Calculated properties

## A15 V3Si in Pm-3n
DFT (r2SCAN) results
density of states within about 0.2 eV of the Fermi level: 1.427 states/eV per atom

## TaAl2 in P6/mmm
DFT (PBEsol) results
density of states within about 0.2 eV of the Fermi level: 0.657 states/eV per atom
mean Fermi velocity: 3.985 10⁵ m/s

## AgCuAs₂S₂ in Pmn2₁, #31, under biaxial strain of -0.5% in the (001) plane
DFT (PBE) results
volume: 21.8 Å³ per atom

## GaBNAs in P6̄m2, #187, 0.5 GPa
PET-MAD-S 1.6+D3(BJ) (machine-learned potential) results
volume: 17.0 Å³ per atom

## CsP₄F₁₃ in I4̄, #82, uniaxial strain ∥ [001]: -1.5%
DFT (PBE) results
volume: 18.8 Å³ per atom

## hexagonal diamond Si in P63/mmc, +0.8% uniaxial strain along [0001]
DFT (LDA) results
volume: 19.8 Å³ per atom
observed: unstrained Si (Fd-3m): volume 20.02 Å³/atom (298 K, diffraction)

## LiAgH₂O₂ in Pm, #6
DFT (r2SCAN) results
remark: doubtful: it includes the strain energy of another functional's geometry
energy of formation: -1.01 eV per atom

## K2Ag2SeTe in P4mm
DFT (PBE) results
lowest optical phonon at the zone centre (negative if imaginary): 11.17 cm⁻¹